compound  space group  case  functional  remark  result  expt.
Al4GaN4As  Imm2  -  DFT-r2SCAN  -  atomic volume 12.5 Å³/atom  -
chalcopyrite-type ZnGeP2  -  -0.5% biaxial strain in the (110) plane  DFT-PBEsol  -  calculated energy band gap 1.05 eV  unstrained ZnGeP2 (chalcopyrite, I-42d): band gap = 2.1 eV
YSc3Hf4Ag4  Cm  -  DFT-PBEsol  -  formation enthalpy -0.15 eV atom⁻¹  -
NaSrInF6  P312  on the lattice of NaSrGaF6  DFT (LDA)  -  calculated energy band gap 5.77 eV  -
RhPt2Mg3  P4/mmm  -  DFT-HSE06  -  lowest zone-center optical phonon frequency (negative if imaginary) 85.89 cm^-1  -
TaZrWMo  F-43m  -  PET-OMAD-S (machine-learned potential)  -  compression modulus 182 GPa  -
SBr  Aea2  at 6 GPa  HSE06+BSE  -  electron–hole binding energy of the lowest direct excitonic state 0.396 eV; E_X (lowest bright state) 2.560 eV  -
RhCo4  R-3m  -  DFT-PBEsol  -  polycrystalline shear wave velocity 3.444 km/s; θ_D from the mean sound velocity 510.1 K  -
MoN2  P6_422  -  DFT-r2SCAN  -  D_calc 3.344 g cm⁻³; mean NN distance 1.836 Å; unit cell dimension a 5.788 Å; cell length c 6.365 Å; mean bond length at the Mo site for 4-fold coordination 1.836 Å  -
Sr2CaPbTe4  P2/m  -  DFT (LDA)  without LO-TO splitting  maximum zone-center phonon frequency (no LO-TO splitting) 183 cm^-1  -
YSc2AlN4  R-3m  -1.6% biaxial strain in the (10-10) plane  DFT-r2SCAN  -  atomic volume 11.2 Å³/atom  -
CrN  I4/mmm  -  AM05  -  near-Fermi-level density of states (DOS, window half-width ≈ 0.4 eV) 0.831 states/eV per atom; maximum atom-resolved spin moment 2.067 Bohr magnetons  CrN (orthorhombic antiferromagnetic, Pnma): ordered moment = 2.36 μB (for Cr, neutron diffraction)
WRu3Si4  R3  -  HISS  -  lowest zone-center optical phonon frequency (negative if imaginary) 135.7 cm^-1  -
Ge3Si6C  Cm  +3% uniaxial strain along [001]  DFT-r2SCAN  without LO-TO splitting  maximum zone-center phonon frequency (no LO-TO splitting) 610 cm^-1  -
ZrV2Mo3  Cmmm  on the lattice of TiV2Mo3  DFT-PBEsol  -  electrical resistivity at 300 K 10.1 micro-ohm cm  -
InAlPAs  Pmm2  +1% biaxial strain in the (001) plane  DFT-PBEsol  without LO-TO splitting  maximum zone-center phonon frequency (no LO-TO splitting) 393 cm^-1  -